DFT results

compound  symmetry  system  functional  remark  volume [Å³ per atom]  experiment
monoclinic B7AlAs2Sb6  Pm  -  PBEsol  -  18  -
RhPtCu2Al2  Fmm2  -  PET-OMAD-S (machine-learned potential)  -  14  -
trigonal Ti2Ni4ZnAl  P-3m1  ε_[1-100] = -3.6%, uniaxial  PBEsol  -  13  -
Na2InBiI6  R3  -0.5% biaxial strain in the (0001) plane  HSE06  -  43  -
InGa3P2Sb2  Cmm2  -  PBEsol  -  25  -
hexagonal MoWTe4  P-6m2  -  r2SCAN+rVV10  -  26  -
rock-salt LaSb  Fm-3m  -  PET-OMat-S (machine-learned potential)  -  35  volume 33.93 Å³/atom (diffraction)
monoclinic Sc2Sb2Se3Te3  Pm  -  PBEsol  doubtful: the cells may differ in a second way, such as a distortion that only some of them made, so their differences needn't come from the stated change  27  -
pyrochlore Y2Mo2O7  -  ε_[001] = +1.6%, uniaxial  r2SCAN  -  12  unstrained Y2Mo2O7 (Fd-3m): volume 12.17 Å³/atom (diffraction)
rhombohedral Tl3WO3F3  R3  at 4 GPa  r2SCAN  -  17  -
tetragonal AgPtAu6  I4/mmm  ε_biax = +0.75% in the (110) plane  r2SCAN  -  17  -
CrB-type molybdenum monoboride  -  ε_biax = +0.5% in the (100) plane  r2SCAN  -  10  unstrained MoB (I41/amd): volume 10.23 Å³/atom (diffraction)